{"formula": "SnGeCO", "sg": "P3m1", "xc": "DFT-r2SCAN", "formation enthalpy [eV atom⁻¹]": 0.2}
{"formula": "TaVO5", "sg": "Pnma", "xc": "DFT-r2SCAN", "lattice parameter a [Å]": 11.91, "unit-cell edge length b [Å]": 5.560, "c [Å]": 6.985, "density ρ [g/cm3]": 4.477, "avg. NN distance rNN [Å]": 1.762, "minimum first-shell distance around V [Å]": 1.694, "measured": "a = 11.86, b = 5.516, c = 6.928 Å (diffraction, on the paper's own axes)"}
{"formula": "PtNiAl2", "sg": "P4/mmm", "case": "shear strain of +2.25% between the [010] and [001] directions", "xc": "DFT (LDA)", "electronic density of states near the Fermi level (within about 0.2 eV) [states/eV per atom]": 0.379, "average vF [10⁵ m/s]": 7.629}
{"formula": "ordered SnW0.5Mo0.5Se4", "sg": "Imm2", "xc": "r²SCAN+rVV10", "formation enthalpy [eV atom⁻¹]": -0.3}
{"formula": "ordered Sn0.5Si0.5S2", "sg": "F-43m", "xc": "DFT-PBE", "calculated Eg [eV]": 0.0}
{"formula": "ordered Cd0.5Zn0.5Te", "sg": "P3m1", "xc": "DFT-PBEsol", "volume [A^3/atom]": 31}
{"formula": "AuScSe2", "sg": "P3m1", "case": "biaxial ε∥ = +1.2%, (11-20) plane", "xc": "DFT-PBEsol", "lattice parameter a [Å]": 4.304, "c [Å]": 6.276, "density ρ [g/cm3]": 6.673, "avg. NN distance rNN [Å]": 2.589, "minimum first-shell distance around Se [Å]": 2.551, "maximum first-shell bond length around selenium [Å]": 2.654}
{"formula": "alabandite (MnS)", "xc": "DFT-r2SCAN", "remark": "not the ground state", "single-crystal elastic constant C44 [GPa]": 46.13, "largest single-site spin moment (m_max) [μ_B]": 4.456, "Hill-averaged Poisson ratio": 0.260, "vL (polycrystal) [km/s]": 5.804, "isotropic aggregate VS [km/s]": 3.306, "Debye temperature derived from elastic moduli [K]": 419.2, "measured": "C44 52 GPa (NaCl structure), ordered moment 5 μB (α, for Mn, low temperature, neutron diffraction), Debye temperature 299 K (NaCl type, 298 K, diffraction, X-ray Debye-Waller factors)"}
{"formula": "Li4MoFe3P4", "sg": "Amm2", "case": "-3% biaxial strain in the (100) plane", "xc": "DFT-PBE", "lattice parameter a [Å]": 3.758, "unit-cell edge length b [Å]": 7.274, "c [Å]": 11.91, "density ρ [g/cm3]": 4.236, "avg. NN distance rNN [Å]": 2.331, "minimum first-shell distance around P [Å]": 2.205}
{"formula": "TiPbCSn", "sg": "P3m1", "xc": "DFT-PBE", "electronic density of states near the Fermi level (within about 0.2 eV) [states/eV per atom]": 0.739, "spin polarisation of the electronic states near the Fermi level [%]": 21.24, "largest single-site spin moment (m_max) [μ_B]": 1.404}
{"formula": "Cd3S2Se", "sg": "P3m1", "xc": "DFT (LDA)", "lattice parameter a [Å]": 4.121, "c [Å]": 10.11, "density ρ [g/cm3]": 5.364, "avg. NN distance rNN [Å]": 2.505}
{"formula": "Re2MoO9", "sg": "Cmmm", "xc": "SevenNet-0 (machine-learned potential)", "Hill shear modulus [GPa]": 97.03, "Young's modulus E in the Hill approximation [GPa]": 242.9}
{"formula": "ordered Mg0.25Cd0.5Zn0.25Se", "sg": "Cm", "xc": "HSE06@PBE", "calculated smallest valence-to-conduction band gap at the same k-point [eV]": 1.900}
{"formula": "L12 NbIr3", "case": "pressure: 7.5 GPa", "xc": "optB88-vdW", "calculated Eg [eV]": 0.0}
{"formula": "KScPb2O6", "sg": "Amm2", "xc": "DFT-PBE", "volume [A^3/atom]": 16}
{"formula": "ordered ScTa0.5Nb0.5O4", "sg": "P2", "case": "uniaxial strain ε = -0.75% along [001]", "xc": "DFT-PBE", "volume [A^3/atom]": 12}
{"formula": "MoVS4", "sg": "P-6m2", "case": "uniaxial strain ε = -1% along [1-100]", "xc": "PBE+D3(BJ)", "electronic density of states near the Fermi level (within about 0.2 eV) [states/eV per atom]": 0.315, "spin polarisation of the electronic states near the Fermi level [%]": -33.57, "largest single-site spin moment (m_max) [μ_B]": 0.677, "strain energy per atom [meV atom⁻¹]": 1.084, "uniaxial stress σ (positive in tension) [GPa]": -1.961}
{"formula": "wurtzite CrSe", "xc": "DFT-r2SCAN", "electronic density of states near the Fermi level (within about 0.2 eV) [states/eV per atom]": 0.689, "average vF [10⁵ m/s]": 3.194, "spin polarisation of the electronic states near the Fermi level [%]": 100, "largest single-site spin moment (m_max) [μ_B]": 3.871, "measured": "CrSe (phase not stated): ordered moment 2.9 μB (for Cr, in the basal plane, only the component perpendicular to c; non-collinear umbrella structure, total moment is larger, neutron diffraction)"}
{"formula": "ordered Mg0.75Zn0.25Se", "sg": "Pm-3m", "xc": "PBEsol+D3(BJ)", "bulk modulus K [GPa]": 74}
{"formula": "Hf3ZrS3Se5", "sg": "P3m1", "case": "+3.6% biaxial strain in the (0001) plane", "xc": "PET-OMAD-S+D3(BJ) (machine-learned potential)", "strain energy per atom [meV atom⁻¹]": 22.45, "average in-plane stress (tensile positive) [GPa]": 4.446}
{"formula": "hcp Co", "sg": "P6_3/mmc", "xc": "DFT-PBE", "electronic density of states near the Fermi level (within about 0.2 eV) [states/eV per atom]": 0.870, "average vF [10⁵ m/s]": 3.703, "spin polarisation of the electronic states near the Fermi level [%]": -66.31, "largest single-site spin moment (m_max) [μ_B]": 1.627, "measured": "ordered moment 1.71 μB (powder, for Co)"}
{"formula": "TaW4N5", "sg": "P-6m2", "xc": "DFT-PBEsol", "density ρ [g/cm3]": 16.05, "avg. NN distance rNN [Å]": 2.183, "lattice parameter a [Å]": 2.862, "c [Å]": 14.39, "avg. NN distance at the W site (6 neighbors) [Å]": 2.188}
{"formula": "rock salt CdS", "xc": "TPSS", "volume [A^3/atom]": 21, "measured": "CdS (F-43m): volume 24.81 Å³/atom (diffraction)"}
{"formula": "LiAlSn2O6", "sg": "R3", "xc": "MACE-MPA-0 (machine-learned potential)", "remark": "without LO-TO splitting", "highest Γ-point phonon frequency [cm⁻¹]": 659}
{"formula": "Hf3Zr3C4", "sg": "P3m1", "xc": "DFT-PBEsol", "formation enthalpy [eV atom⁻¹]": -0.8}
{"formula": "24R-SiC", "case": "biaxial ε∥ = -1.5%, (0001) plane", "xc": "DFT-PBEsol", "lattice parameter a [Å]": 3.035, "c [Å]": 60.64, "density ρ [g/cm3]": 3.304, "avg. NN distance rNN [Å]": 1.866, "minimum first-shell distance around C [Å]": 1.865, "maximum first-shell bond length around carbon [Å]": 1.890, "measured": "unstrained SiC (21R, R3m): a = 3.073, c = 52.78 Å (300 K); unstrained SiC (phase not stated): density 3160 kg/m³, or 3.16 g/cm³ (293 K, high purity)"}
{"formula": "Pb3HfTi2O9", "sg": "P4/mmm", "xc": "MACE-MPA-0 (machine-learned potential)", "lowest zone-centre optic mode frequency (negative when imaginary) [cm⁻¹]": -201.5}
{"formula": "ordered W0.5Mo0.5N", "sg": "P-3m1", "xc": "TPSS", "electronic density of states near the Fermi level (within about 0.2 eV) [states/eV per atom]": 0.450, "average vF [10⁵ m/s]": 7.211}
{"formula": "La2ZrN2S2", "sg": "P-6m2", "xc": "DFT-r2SCAN", "mh* (harmonic average over directions) [m0]": 0.340}
{"formula": "monoclinic K2SnBr6", "xc": "DFT-r2SCAN", "remark": "doubtful: it includes the strain energy of another functional's geometry", "ΔE relative to P4/mnc [meV atom⁻¹]": -5.91}
{"formula": "PbCdS2", "sg": "Cm", "xc": "PET-OMAD-S (machine-learned potential)", "remark": "doubtful: it includes the strain energy of another functional's geometry", "formation enthalpy [eV atom⁻¹]": -0.4}
{"formula": "alpha-Hf", "case": "uniaxial strain ε = -1% along [11-20]", "xc": "DFT-r2SCAN", "lattice parameter a [Å]": 3.193, "c [Å]": 5.045, "density ρ [g/cm3]": 13.40, "avg. NN distance rNN [Å]": 3.116, "minimum first-shell distance around Hf [Å]": 3.116, "maximum first-shell bond length around hafnium [Å]": 3.193, "measured": "unstrained Hf (P63/mmc): a = 3.195 Å; unstrained Hf (α, P63/mmc): density 13.3 g/cm³"}